First-principles data

r2SCAN+DMFT at 600 K with J = 1.1 eV and a fixed double counting, paramagnetic, from the conductivity under 0.5 eV predicts that B2 FeCo (j: 1.1, double counting: fixed, bands: r2scan, kelvin: 600, wavelength: 5000) has a plasma energy of the conductivity under 0.5 eV by DMFT of 4.54 eV.

r2SCAN with independent particles and HSE06's gap gives orthorhombic Ag1 P1 Pt1 S2 [Cmc2₁, orthorhombic] a spread of the onset of absorption between polarisations of 0.27 eV, an electronic permittivity by independent particles of 12.90, a limiting solar efficiency of a film 500 nm thick of 18.8 % and an absorption coefficient at 589 nm of 27.18 per μm.

HSE06 predicts that benitoite-type BaSi₄O₉ has a calculated band gap of 6.19 eV.

PBEsol gives cubic Cu3 Te4 Ti1 [P-43m, cubic] a volume of 24.4 Å³ per atom.

r2SCAN+U predicts that cubic Fe4 Mn1 O8 Zn1 [F-43m, cubic] has a magnetic moment of 1.07 μB per atom. When Mn0.5Zn0.5Fe2O4 (alloy, spinel, Fd-3m) is measured, the saturation moment per atom is 1 μB.

Boltzmann equation in r2SCAN predicts that chalcopyrite zinc silicon arsenide has a share of the lattice thermal conductivity that is tunnelling between modes at 300 K by the Boltzmann equation in r2SCAN of 1.00 %, a ratio of the best direction's lattice thermal conductivity to the worst's at 300 K by the Boltzmann equation in r2SCAN of 1.08, a lattice thermal conductivity in its worst direction at 300 K by the Boltzmann equation in r2SCAN of 20.90 W/(m K), a mean width of the phonons, as a share of their frequency, at 300 K by the Boltzmann equation in r2SCAN of 0.50 % and a mean lattice thermal conductivity in r2SCAN at 300 K of 22.01 W/(m K). When ZnSiAs2 (I-42d) is measured, the thermal conductivity is 14 W/(m K) (300 K).

r2SCAN predicts that tetragonal In1 Tc1 Zr2 [P4/mmm, tetragonal] has a volume of 19.9 Å³ per atom.

r2SCAN gives cubic Ga2 O1 Ti6 [Fm-3m, cubic] a lattice thermal conductivity in its best direction at 300 K by the Boltzmann equation in r2SCAN of 12.89 W/(m K) and a rise in the lattice thermal conductivity in r2SCAN at 300 K with one isotope of each element of 3.58 %.